First-principles data

Task: estimate the PET-OMat-S (machine-learned potential) result for GaScO3 [R-3] (-1.5% uniaxial strain along [11-20]).
Answer: V/N 11.0 A^3/atom

Q: What does rev-vdW-DF2 give for rhombohedral GeSb2S4 [R-3m]?
A: The V/N is 22.3 A^3/atom.

Task: estimate the PET-OMat-S (machine-learned potential) result for YbTiWO6 [P4mm].
Answer: V/N 13.1 A^3/atom

Q: What does PBEsol give for alpha-Si3N4 [P31c]?
A: The V/N is 10.5 A^3/atom.
In the lab, it shows a volume of 10.49 Å³/atom (diffraction).